DFT results

zinc-blende CuCl in F-43m was studied in PET-MAD, Reuss's bound at 300 K, on a structure that the potential relaxed and DFT didn't, where its bulk modulus K equals 56 GPa. When CuCl (F-43m) is measured, the bulk modulus is 39.8 GPa (from measured elastic constants).
YAB (YAl<sub>3</sub>B<sub>4</sub>O<sub>12</sub>) in R32 was studied in revPBE+D3, Reuss's bound, as under hydrostatic pressure, where its bulk modulus K equals 185 GPa.
CuRb<sub>2</sub>Cl<sub>4</sub> in Cmce was studied in HSE06+D3, where its bulk modulus K equals 21 GPa.
Li in Im-3m was studied in revPBE, where its bulk modulus K equals 13 GPa. In the lab, it shows a bulk modulus of 11.556 GPa (isothermal, piston-cylinder compression).
bixbyite In<sub>2</sub>O<sub>3</sub> in Ia-3 was studied in r²SCAN0, where its bulk modulus K equals 187 GPa. Experimentally, it has a bulk modulus of 192.7 GPa (cubic bixbyite, single crystal).
Tl<sub>3</sub>AsSe<sub>3</sub> in R3m was studied in RPBE (remark: it relaxed far from the starting structure), where its bulk modulus K equals 2 GPa.
Within r²SCAN+rVV10, zinc-blende CdTe in F-43m is found to have a bulk modulus K of 42 GPa. Experimentally, it has a bulk modulus of 42 GPa (cubic ZnS type, mean cation polyhedral modulus, equals crystal's by symmetry).
ilmenite (TiFeO<sub>3</sub>) was studied in revPBE, under hydrostatic pressure, where its bulk modulus K equals 150 GPa. When TiFeO3 (R-3) is measured, the bulk modulus is 177 GPa (ilmenite, K' fixed at 4, high-pressure X-ray diffraction).
Within vdW-DF3-opt2, HfB<sub>2</sub>O<sub>5</sub> in P2<sub>1</sub>/c is found to have a bulk modulus K of 232 GPa. Experiment gives it a bulk modulus of 223 GPa (single crystal, synchrotron single-crystal X-ray diffraction in a diamond anvil cell).
Y-123 (Cu<sub>3</sub>YBa<sub>2</sub>O<sub>7</sub>) was studied in PBEsol, Reuss's bound, as under hydrostatic pressure, where its bulk modulus K equals 128 GPa. As measured, it has a bulk modulus of 125 GPa (adiabatic; optimal oxygen content, O7-δ).
Within r²SCAN+rVV10, Reuss's bound, as under hydrostatic pressure, rhombohedral Bi2Se3 in R-3m is found to have a bulk modulus K of 30 GPa. In the lab, it shows a bulk modulus of 53 GPa (rhombohedral tetradymite, 300 K, high-pressure powder XRD).
zinc-blende GaAs was studied in DFT-LDA, where its bulk modulus K equals 74 GPa. Experiment gives it a bulk modulus of 75 GPa (cubic).